First-principles data

According to GFN1-xTB (tight binding), SiGe₅C₆ in P31m has an orientationally averaged effective hole mass (harmonic average) of 0.425 m_e, a polycrystalline shear modulus in the Voigt-Reuss-Hill approximation of 99.29 GPa, a Hill-averaged Young's modulus of 246.1 GPa, a max. Γ phonon freq. (computed cell) of 897.9 cm⁻¹, a mixing energy relative to GeC and SiC in the P-6m2 structure of -29.92 meV atom⁻¹ and a Poisson's ratio from the Hill-averaged bulk and shear moduli of 0.239.
At the DFT (PBEsol) level, the (10-10) face of lithium hexafluorohafnate in P-31m (12.9 Å thick layer) shows an electron affinity (EA) of 1.2 eV.
According to DFT (PBE), VNbC₂ in P4/mmm has a N(E) within ~0.2 eV of EF of 0.529 states/eV per atom and a mean Fermi velocity ⟨vF⟩ of 4.983 10⁵ m/s.
According to rev-vdW-DF2, a 2D sheet of MoReS₄ in Pm (2 layers thick) has a cleaving energy of 0.5 J m-2.
At the DFT (PBE) level, Si₅C₄Ge in I-4 shows a volume per atom of 12 Å^3/atom.
According to DFT (PBE), a neutral Si vacancy (next to 1 Co, 4 Ni and 4 Ti) in TiCoNi2Si2 in Pmc21 (24-atom cell, from the pure elements) (remark: doubtful: it includes the strain energy of another functional's geometry) has an energy of formation of 1.7 eV.
According to DFT (PBE), the (100) surface of ZrO2 in Pca21 (5.3 Å film) (remark: doubtful: the cells may differ in a second way, such as a distortion that only some of them made, so their differences needn't come from the stated change) has a theoretical energy band gap of 3.8 eV. When bulk ZrO2 (phase not stated) is measured, the band gap is 5.8 eV (indirect).
At the DFT (LDA) level, Sb substituting for W in WMoSe4 in P-3m1 (1 in 6) (remark: doubtful: it includes the strain energy of another functional's geometry) shows an energy of substitution of 4.4 eV.
According to DFT (PBEsol), Cd substituting for Ga in CuPt-ordered GaAlAs2 in R3m (1 in 7) has an energy of substitution of 1.2 eV.
At the HSE06@PBE level, a neutral Al vacancy defect (v_Al) in ReO3-type aluminium fluoride (32-atom supercell) shows a theoretical widest band gap in the vicinity of the Fermi level of 8.643 eV, a theoretical energy separation between the highest filled and lowest empty states of 0.652 eV, a net spin magnetization integrated over the cell of 3 μB and a maximum local spin moment of 0.332 μB. In experiments on undoped AlF3 (R-3c), the band gap is 11.0 eV (approximate value).
At the MACE-MPA-0+D3(BJ) (machine-learned potential) level, SnSiO4 in I41md shows a volume per atom of 10 Å^3/atom.
At the DFT (PBEsol) level, the (010) face of VMo₂GeSi₅ in Cm (9.0 Å thick layer) shows a γ_surf of 2.3 J m-2.
At the optB88-vdW level, the (001) surface of Pd2TeS3 in P21 (18.6 Å film) (remark: doubtful: the cells may differ in a second way, such as a distortion that only some of them made, so their differences needn't come from the stated change) shows an electron work function of 4.7 eV.
According to DFT (LDA), the (001) face of manganese(II) sulfide in Fm-3m (12.4 Å thick layer) (remark: not the ground state) has a N(E) within ~0.2 eV of EF of 0.683 states/eV per atom, a spin polarisation in the vicinity of the Fermi level of -34.23 % and a maximum local spin moment of 3.747 μB.
At the DFT (PBEsol) level, the (0001) face of InCu₃O₂ in R-3m (9.7 Å thick layer) shows a mean nearest-neighbor separation of 1.913 Å, an extent of the slab's atomic coordinates along the surface normal of 7.832 Å and a smallest interatomic separation of 1.809 Å.
According to PET-OMat-S (machine-learned potential), Ti₃Cr₂N₅ in C2/m has a bulk modulus K of 238 GPa.
According to DFT (PBEsol), Fe₅Co₂Ni₃ in P2/m has a magnetic moment of 1.7 μB per atom.
At the DFT (PBEsol) level, a thin film exposing the (100) face of tellurium (about 11 Å thick, with sulfur in place of the outermost tellurium) shows a mean nearest-neighbor separation of 2.701 Å, a thickness t measured between outermost atomic centres of 7.429 Å and a distance from a substituent to the closest unsubstituted atom of the slab of 2.590 Å.
According to DFT (PBE), a substitutional K impurity at the Ca site (K_Ca) in dicalcium germanide in I4/mmm ((001)-oriented, in-plane biaxial strain of +1.5%, 1 of 16 sites doped) has an energy of substitution of 1.8 eV.
According to PET-OMat-S (machine-learned potential), GeSi₅ in I-4m2 has a volume per atom of 21 Å^3/atom.
According to HSE06@PBE, the (110) surface of zinc-blende BP in F-43m (6.4 Å film) has a valence band maximum below the vacuum level of 6.2 eV.
At the PET-OMat-S (machine-learned potential) level, Y₈BiSb₃S₆ in P-6m2 shows a max. Γ phonon freq. (computed cell) of 322.7 cm⁻¹ and a mixing energy relative to Y₄Sb₂S₃ and Y₄Bi₂S₃ in the P-6m2 structure of 4.976 meV atom⁻¹.
According to DFT (PBE), the (110) face of zinc blende aluminum antimonide (8.7 Å thick layer) (remark: doubtful: it includes the strain energy of another functional's geometry) has a γ_surf of 0.5 J m-2.
At the WC level, a sheet of Ge2SSe in P21/m (4 layers) shows a theoretical direct band gap of 1.102 eV. In the lab, bulk Ge2SSe (alloy, Pnma) shows a smallest direct gap of 1.38 eV (polarised absorption and photoreflectance).